cubic AlCoIrZr (F-43m, no. 216), under biaxial strain of +1.2% in the (001) plane; DFT (PBEsol); net spin moment 0.25 μB per atom
orthorhombic GaNiRuSi (Pmmm, no. 47), using the RuNiGaAl cell parameters; HSE06 hybrid DFT; net spin moment 0.17 μB per atom
trigonal InVSbF6 (P3, no. 143), under biaxial strain of +2% in the (0001) plane; HSE06 hybrid DFT; net spin moment 0.33 μB per atom
L21 AlCo2Ti, uniaxially strained by +2% along [110]; r2SCAN meta-GGA; net spin moment 0.25 μB per atom; vs experiment: unstrained AlCo2Ti (Fm-3m): saturation moment per atom 0.1875 μB (5 K, SQUID magnetometry)
Lu3Ni2O6 (I4/mmm), on the lattice of La3Ni2O6; PBEsol+SOC (remark: doubtful); net spin moment 0.02 μB per atom
tetragonal FeCuBaYO5 (P4mm, no. 99), uniaxially strained by +1% along [001]; HSE06 hybrid DFT (remark: not the ground state; doubtful: the run may have ended in a false, metastable or unconverged electronic or spin state); net spin moment 0.56 μB per atom
cubic SnRhMnTi (F-43m, no. 216), using the TiMnCoSn cell parameters; r2SCAN meta-GGA; net spin moment 0.00 μB per atom
monoclinic PdCo4Fe (P2/m, no. 10); N12; net spin moment 1.57 μB per atom
CrTiSi3C5 (P3m1); DFT (PBEsol); net spin moment 0.20 μB per atom
MnPtS4 (P-1); r²SCAN+rVV10; net spin moment 0.00 μB per atom
tetragonal Pd2CoAgAs2 (P-4m2, no. 115), using the RhCoPd2As2 cell parameters; HSE06 hybrid DFT; net spin moment 0.26 μB per atom
hexagonal MoVS2Se2 (P-6m2, no. 187); rVV10; net spin moment 0.14 μB per atom
tetragonal NiCoFe (I4mm, no. 107); mBEEF; net spin moment 1.75 μB per atom; vs experiment: Fe0.333Co0.333Ni0.333 (alloy, Fm-3m): saturation moment per atom 1.702 μB (5 K, SQUID magnetometry)
rhombohedral VMgI4 (R-3m, no. 166); r²SCAN+SOC; net spin moment 0.50 μB per atom
tetragonal FeMn2Nb3 (P4/mmm, no. 123); r2SCAN meta-GGA; net spin moment 0.18 μB per atom
tetragonal Ti2Pr2O5S2 (I4/mmm, no. 139); r2SCAN meta-GGA; net spin moment 0.36 μB per atom